Simulation summary

According to LDA, a neutral Ga self-interstitial (Ga_i) in AlGaN2 (Cm) (periodic cell with 48 atoms) has a theoretical maximum bandgap in the neighbourhood of the Fermi energy of 1.263 eV and a theoretical E_LUMO − E_HOMO of 0.132 eV.

At the LAK level, SnGe4SiN8 (Pm) shows a theoretical maximum bandgap in the neighbourhood of the Fermi energy of 2.716 eV and a theoretical E_LUMO − E_HOMO of 2.716 eV.

At the HSE06@PBE level, a neutral Al-on-Ga antisite (site 1 of 5) in Ga5AlN6 (Cm) (36-atom cell) shows a theoretical maximum bandgap in the neighbourhood of the Fermi energy of 3.464 eV and a theoretical E_LUMO − E_HOMO of 3.464 eV.

At the WC level, Zn5HgSe6 (Pm) shows a theoretical maximum bandgap in the neighbourhood of the Fermi energy of 0.527 eV and a theoretical E_LUMO − E_HOMO of 0.527 eV.

According to GGA-PBE, the neutral Cd vacancy (V_Cd) (next to 4 Se) in Cd3SSe2 (I-4m2) (periodic cell with 30 atoms) (remark: doubtful: the moment doesn't fit the electron count, so bands are partly filled on this k-mesh) has a theoretical maximum bandgap in the neighbourhood of the Fermi energy of 0.789 eV and a theoretical E_LUMO − E_HOMO of 0.000 eV.

According to PBE+D3(BJ), Y2Bi2Se3Te3 (P1) has a theoretical maximum bandgap in the neighbourhood of the Fermi energy of 0.879 eV and a theoretical E_LUMO − E_HOMO of 0.879 eV.

At the r2SCAN0 level, SnGeSiN4 (P21/m) shows a theoretical maximum bandgap in the neighbourhood of the Fermi energy of 4.245 eV and a theoretical E_LUMO − E_HOMO of 4.245 eV.

At the HSE level, a H atom occupying an O lattice site (H_O) (site 1 of 2) in GeHfO4 (P63mc) (1 of 24 replaced) shows a theoretical maximum bandgap in the neighbourhood of the Fermi energy of 3.923 eV, a theoretical E_LUMO − E_HOMO of 1.759 eV, a cell spin magnetic moment of 1 μB and a largest atomic spin magnetic moment of 0.382 μB.

According to HSE06@PBE, cadmium pyrotantalate (Cd2Ta2O7) (Fd-3m) has a theoretical maximum bandgap in the neighbourhood of the Fermi energy of 3.541 eV and a theoretical E_LUMO − E_HOMO of 3.541 eV. In experiments on Cd2Ta2O7 (Fd-3m), the band gap is 3.35 eV.

At the PW91 level, a Sb atom occupying a S lattice site (Sb_S) (next to 1 Hf and 2 Sn) in SnHfS4 (Imma) (1 of 16 replaced) shows a theoretical maximum bandgap in the neighbourhood of the Fermi energy of 0.648 eV and a theoretical E_LUMO − E_HOMO of 0.000 eV.

At the r²SCAN level, a neutral Be vacancy (3-fold site) in BaBe3O4 (P-62c) (64-atom cell) shows a theoretical maximum bandgap in the neighbourhood of the Fermi energy of 4.022 eV and a theoretical E_LUMO − E_HOMO of 0.731 eV.

According to HSEsol, a Cr atom occupying a W lattice site (Cr_W) (site 2 of 2) in MoW3Se8 (P-6m2) (1 of 9 replaced) (remark: doubtful) has a theoretical maximum bandgap in the neighbourhood of the Fermi energy of 1.124 eV and a theoretical E_LUMO − E_HOMO of 1.124 eV.

At the GGA-PBEsol level, an As atom occupying a S lattice site (As_S) (site 3 of 3) in Mo3W2S3Se7 (Cm) (1 of 6 replaced) shows a theoretical maximum bandgap in the neighbourhood of the Fermi energy of 0.714 eV and a theoretical E_LUMO − E_HOMO of 0.000 eV.

At the GGA-PBEsol level, ZnK6S4 (P63mc) shows a theoretical maximum bandgap in the neighbourhood of the Fermi energy of 2.061 eV and a theoretical E_LUMO − E_HOMO of 2.061 eV.

According to r²SCAN, HfTiZr2O8 (I-42m) has a theoretical maximum bandgap in the neighbourhood of the Fermi energy of 3.846 eV and a theoretical E_LUMO − E_HOMO of 3.846 eV.

According to r²SCAN, a Cu atom occupying a Zn lattice site (Cu_Zn) (site 2 of 2) in Zn3Mg2O5 (R-3m) (1 of 12 replaced) has a theoretical maximum bandgap in the neighbourhood of the Fermi energy of 0.807 eV and a theoretical E_LUMO − E_HOMO of 0.807 eV. In the lab, Zn0.6Mg0.4O (alloy, wurtzite, P63mc) shows an optical gap of 4.35 eV (film, 298 K, approximate, excitonic absorption edge, barrier layers, optical transmittance).

At the HSE level, a Mn atom occupying a Zn lattice site (Mn_Zn) in ZnCdTe2 (R3m) (25% Mn doping) shows a theoretical maximum bandgap in the neighbourhood of the Fermi energy of 1.476 eV, a theoretical E_LUMO − E_HOMO of 1.476 eV, a cell spin magnetic moment of 5 μB and a largest atomic spin magnetic moment of 4.473 μB.

According to GGA-PBE, the neutral Zn vacancy (V_Zn) in ilmenite-type zinc metastannate (R-3) (periodic cell with 40 atoms) has a theoretical maximum bandgap in the neighbourhood of the Fermi energy of 1.443 eV and a theoretical E_LUMO − E_HOMO of 0.000 eV. Experiment gives undoped ZnSnO3 (R-3) a band gap of 3.7 eV (powder, optical absorption).

At the HSE level, Cs2ReCl6 (Fm-3m) (remark: doubtful: the run may have ended in a false, metastable or unconverged electronic or spin state) shows a theoretical maximum bandgap in the neighbourhood of the Fermi energy of 1.488 eV, a theoretical E_LUMO − E_HOMO of 1.488 eV and a largest atomic spin magnetic moment of 1.879 μB.

At the rSCAN level, an In atom occupying a Zn lattice site (In_Zn) (site 6 of 6) in Zn3S2Se (P3m1) (1 of 18 replaced) (remark: doubtful: the moment doesn't fit the electron count, so bands are partly filled on this k-mesh) shows a theoretical maximum bandgap in the neighbourhood of the Fermi energy of 1.599 eV and a theoretical E_LUMO − E_HOMO of 0.000 eV.

According to HSEsol, a C atom occupying a N lattice site (C_N) (next to 3 Ti) in Sn3Ti3N8 (P-6) (6.25% C doping) (remark: doubtful) has a theoretical maximum bandgap in the neighbourhood of the Fermi energy of 1.539 eV.

At the rVV10 level, an As atom occupying a S lattice site (As_S) (next to 3 W) in MoWS4 (P-6m2) (1 of 16 replaced) shows a theoretical maximum bandgap in the neighbourhood of the Fermi energy of 0.380 eV and a theoretical E_LUMO − E_HOMO of 0.000 eV. In experiments on undoped MoWS4 (alloy, P63/mmc), the band gap is 1.4 eV (photoluminescence at ambient conditions).

At the r²SCAN level, the neutral S vacancy (V_S) in defect chalcopyrite zinc thiogallate (I-4) (periodic cell with 35 atoms) shows a theoretical maximum bandgap in the neighbourhood of the Fermi energy of 2.627 eV and a theoretical E_LUMO − E_HOMO of 2.627 eV.

At the HSE06@PBE level, neutral antisite P on the Ga sublattice (P_Ga) (site 4 of 5) in Ga5InP6 (P3m1) (periodic cell with 36 atoms) shows a theoretical maximum bandgap in the neighbourhood of the Fermi energy of 0.439 eV and a theoretical E_LUMO − E_HOMO of 0.439 eV.

At the GFN1-xTB (tight binding) level, As substituting for Se (site 2 of 5) in Mo4S3Se5 (Pm) (20% As) shows a theoretical maximum bandgap in the neighbourhood of the Fermi energy of 0.314 eV and a theoretical E_LUMO − E_HOMO of 0.000 eV.

According to GGA-PBE, a neutral Sr vacancy in cubic SrTiO3 (Pm-3m) (40-atom cell) has a theoretical maximum bandgap in the neighbourhood of the Fermi energy of 1.996 eV and a theoretical E_LUMO − E_HOMO of 0.000 eV. As measured, undoped SrTiO3 (cubic perovskite, Pm-3m) has a band gap of 3.3 eV (indirect, approximate).

At the HSE level, Al4PAs3 (Amm2) shows a theoretical maximum bandgap in the neighbourhood of the Fermi energy of 1.984 eV and a theoretical E_LUMO − E_HOMO of 1.984 eV.

According to GGA-PBE, a Se atom occupying a Cl lattice site (Se_Cl) (next to 2 Li and 4 Na) in MnLi2Na4Cl8 (I4/mmm) (1 of 16 replaced) (remark: doubtful: the moment doesn't fit the electron count, so bands are partly filled on this k-mesh) has a theoretical maximum bandgap in the neighbourhood of the Fermi energy of 2.227 eV and a theoretical E_LUMO − E_HOMO of 0.000 eV.

According to mBJ, a N atom occupying an O lattice site (N_O) (site 2 of 3) in tantalum pentoxide (Ta2O5) (Cmmm) (5% N doping) (remark: doubtful) has a theoretical maximum bandgap in the neighbourhood of the Fermi energy of 2.657 eV. When Ta2O5 (phase not stated) is measured, the band gap is 4.0 eV (n-type).

According to r2SCAN+D3(BJ), N substituting for O (site 3 of 3) in GeSi2O6 (C2) (16.7% N) has a theoretical maximum bandgap in the neighbourhood of the Fermi energy of 2.612 eV and a theoretical E_LUMO − E_HOMO of 1.637 eV.

At the HSE level, a neutral O vacancy in CaSO4 (F-43m) (24-atom cell) shows a theoretical maximum bandgap in the neighbourhood of the Fermi energy of 5.503 eV and a theoretical E_LUMO − E_HOMO of 5.503 eV.

At the GGA-PBE level, SnSi4C5 (P3m1) shows a theoretical maximum bandgap in the neighbourhood of the Fermi energy of 0.964 eV and a theoretical E_LUMO − E_HOMO of 0.964 eV.